Simulation summary

1. AuCu5Pt2 in I4/mmm, #139: r²SCAN+SOC volume per atom 13.3 Å3/atom
2. Cu2Ni in P-3m1, #164: vdW-DF2 calculated band gap Eg 0.00 eV
3. AsBeCu in R-3m, #166: r²SCAN (remark: without LO-TO splitting) maximum zone-center phonon frequency (no LO-TO splitting) 413 cm⁻¹
4. Bi4O4Se3 in Amm2, #38: SevenNet-l3i5 (machine-learned potential) minimum optical phonon frequency ω_min at the Γ point (imaginary modes negative) 31.61 cm⁻¹
5. C2Cl4S2 in P2_1/c, #14: mBEEF (remark: doubtful: it includes the strain energy of another functional's geometry) heat of formation -0.02 eV per atom
6. Mg3S5SeZn3 in P3m1, #156: HSE calculated band gap Eg 2.93 eV
7. AcCsF4 in P4/mmm, #123, uniaxially strained by +2% along [001]: HSEsol calculated smallest valence-to-conduction band gap at the same k-point 8.113 eV
8. Hf2Nb2Zn in I4/mmm, #139: OFR2 volume per atom 18.4 Å3/atom
9. C2Sc3Y in R-3m, #166: HSE12s volume per atom 19.0 Å3/atom
10. CdInIr4Si2Sr4 in I4mm, #107: PET-MAD-S 1.6 (machine-learned potential) bulk modulus 50 GPa
11. MoSSe in Cm, #8: BEEF-vdW calculated band gap Eg 1.18 eV; vs lab value: MoSSe (P3m1): band gap = 1.96 eV (film, 1 layer, 13 K, scanning tunnelling spectroscopy)
12. ferroelectric LiO3Ta: OFR2 heat of formation -2.78 eV per atom; vs lab value: formation enthalpy = -2.935 eV/atom (rhombohedral, powder, 298 K, oxide melt solution calorimetry with thermochemical cycle)
13. AgCa2CuP2 in P-6m2, #187: r²SCAN volume per atom 19.7 Å3/atom
14. CuNiSn4 in P4/mmm: HISS volume per atom 20.8 Å3/atom
15. BCaPt3 in P4mm, #99: optPBE-vdW volume per atom 16.2 Å3/atom
16. Fr2MgZnI6 in P-3m1: AM05 (remark: doubtful: it includes the strain energy of another functional's geometry) heat of formation -1.13 eV per atom